Calculated properties

With DFT-LDA, we obtain for Ir1 Mo3 O8 (R3̄, No. 148) (-1.6% biaxial strain in the (0001) plane) a magnetic moment of 0.25 μ_B/atom. Calculations on beta-K₂CO₃ (C2/c, No. 15) with mBJ (remark: doubtful) yield an electron effective mass of 2.44 m₀. Calculations on Sc2BN3 (P3m1) with PET-OMat-S (machine-learned potential) (remark: without LO-TO splitting) yield a highest Γ-point phonon frequency of 1203 cm⁻¹. Calculations on As1 In2 N1 (R3m, No. 160) (-3% biaxial strain in the (0001) plane) with GGA-PBEsol yield a mean density of states in a window of roughly ±0.2 eV centred on E_F of 0.225 states/eV per atom. With DFT-LDA, we obtain for Ba1 O6 Ru2 Sr1 (Imm2, No. 44) (-2% biaxial strain in the (001) plane) a DOS spin polarization near E_F of 4.09 %, a highest spin magnetic moment among all atomic sites of 0.368 μ_B and a mean in-plane stress (negative in compression) of -6.487 GPa. With GGA-PBEsol, we obtain for Ba2 Nb1 O6 Sc1 (P4/mmm, No. 123) (-1% biaxial strain in the (001) plane) (remark: doubtful) an electron effective mass of 0.42 m₀. With GGA-PBEsol, we obtain for D022 NbAl₃ (I4/mmm, No. 139) (remark: doubtful) an intraband plasma frequency ω_p (isotropic average) of 1.654 eV and a ρλ along the c-axis of 64.56 10⁻¹⁶ Ω m². Calculations on NaCl-type AgI with PBE+D3(BJ) yield a density ρ of 7.115 g/cc, a mean NN distance of 3.015 Å, a cell length a of 6.029 Å and a shortest interatomic distance involving Ag of 3.015 Å. Experiment gives AgI (phase not stated) a density of 5.7 g/cm³ (298 K). With MACE-MPA-0 (machine-learned potential), we obtain for B6 N5 P1 (Cm, No. 8) a Debye temperature derived from elastic moduli of 1296 K. Calculations on Mn1 Si2 Ti1 (Pmn2₁, No. 31) with DFT-LDA yield a mean density of states in a window of roughly ±0.2 eV centred on E_F of 0.669 states/eV per atom, a DOS spin polarization near E_F of 35.74 % and a highest spin magnetic moment among all atomic sites of 0.802 μ_B. Calculations on Lu1 Na1 O2 (R3̄m, No. 166) with r2SCAN meta-GGA (remark: without LO-TO splitting) yield a highest Γ-point phonon frequency of 510 cm⁻¹. With GGA-PBEsol, we obtain for Ti3VC2N2 (Cm) (-3.6% biaxial strain in the (001) plane) a cell volume per atom of 8.9 Å3/atom. Calculations on S8 Ti3 Zr1 (C222, No. 21) with MACE-MPA-0 (machine-learned potential) yield a cell volume per atom of 21.1 Å3/atom. Calculations on Hg6SeTe5 (P3m1) with MACE-MPA-0 (machine-learned potential) yield a cell volume per atom of 36.1 Å3/atom. With rVV10, we obtain for Ga3 In1 Te4 (P3m1, No. 156) a cell length a of 4.238 Å, a density ρ of 5.263 g/cc, a mean NN distance of 2.673 Å and a longest In–neighbour distance in the first coordination sphere of 2.863 Å. With PBEsol0, we obtain for Cd2 Mg1 O6 W1 (I4/m, No. 87) (on the lattice of Sr2MgWO6) a computed electronic band gap of 3.32 eV. With GGA-PBE, we obtain for In1 O6 Pb2 Ta1 (P4/mmm, No. 123) a cell length a of 4.122 Å, a c lattice constant of 8.375 Å, a density ρ of 9.409 g/cc and a mean NN distance of 2.173 Å. Calculations on Ba2 Bi1 Nb1 O6 (P4/mmm, No. 123) with MACE-MPA-0 (machine-learned potential) yield a cell volume per atom of 16.4 Å3/atom. Calculations on Br1 I1 Pb1 (P3m1, No. 156) (+0.8% biaxial strain in the (0001) plane) with GW (G0W0@PBE) yield a computed lowest direct band-gap energy E_dir of 3.379 eV. With r2SCAN meta-GGA, we obtain for antiperovskite Co₃AlC an enthalpy of formation of -0.12 eV per atom. With PET-OMat-S (machine-learned potential), we obtain for Co1 Cu2 S4 Sn1 (C2, No. 5) a Hill shear modulus of 29.59 GPa, a VRH Young's modulus of 78.16 GPa, a maximum zone-centre vibrational frequency of the computational cell of 322.5 cm⁻¹, a Hill-averaged Poisson ratio of 0.321, a polycrystalline longitudinal elastic wave velocity v_l of 4.966 km s⁻¹ and a v_t (polycrystal) of 2.551 km s⁻¹. Experiment gives Co1 Cu2 S4 Sn1 (I-42m) a Young's modulus of 58.9 GPa (polycrystal, 97% dense, from ultrasonic speeds of sound). Experiment gives Co1 Cu2 S4 Sn1 (stannite, I-42m) a Poisson's ratio of 0.31 (ceramic, 300 K, ultrasonic), a longitudinal speed of sound of 4.398 km/s (ceramic, 97% dense, 300 K, ultrasonic) and a transverse speed of sound of 2.289 km/s (ceramic, 97% dense, 300 K, ultrasonic). With PBEsol+D3(BJ), we obtain for Al1 Ga1 N2 (R3m, No. 160) a lowest zone-center optical phonon frequency (negative if imaginary) of 173.4 cm⁻¹. With GGA-PBEsol, we obtain for SnSiGe2 (P-4m2) (+1.2% uniaxial strain along [001]) (remark: without LO-TO splitting) a highest Γ-point phonon frequency of 352 cm⁻¹. With r2SCAN meta-GGA, we obtain for Ir1 O5 W1 (Amm2, No. 38) (-1.6% biaxial strain in the (001) plane) a longest O–neighbour distance in the first coordination sphere of 2.091 Å and a lattice strain perpendicular to the (001) planes of 0.680 %. Calculations on Co3 Ni3 Pt2 (P4̄m2, No. 115) (-1% biaxial strain in the (001) plane) with EAM (force field) yield a cell volume per atom of 11.6 Å3/atom. Calculations on Pb2 Se3 Te1 Zn2 (Pm, No. 6) with GGA-PBEsol yield a cell volume per atom of 27.9 Å3/atom. Calculations on S1 Se1 Sn1 (P6₃mc, No. 186) (+0.75% biaxial strain in the (0001) plane) with PBE+D3 yield a cell volume per atom of 25.5 Å3/atom. With HSE06@PBE, we obtain for S2 Sn1 (Fd3̄m, No. 227) (+0.5% biaxial strain in the (001) plane) a computed electronic band gap of 1.99 eV. Experiment gives unstrained S2 Sn1 (2H) a band gap of 2.18 eV. Calculations on Ni1 Pd1 (R3̄m, No. 166) (-1.5% uniaxial strain along [11-20]) with MEAM (force field) yield a cell volume per atom of 13.1 Å3/atom. Calculations on Hf2 Si4 Ti1 W1 (Pmmm, No. 47) (at 12 GPa) with GGA-PBE yield a computed electronic band gap of 0.00 eV. With GGA-PBEsol, we obtain for NbSi4C3Ge2 (P3m1) a mean density of states in a window of roughly ±0.2 eV centred on E_F of 0.386 states/eV per atom. Calculations on an isolated sheet of Ga1 In1 Te2 with r2SCAN meta-GGA (remark: doubtful) yield an E_vac − E_CBM of 3.96 eV.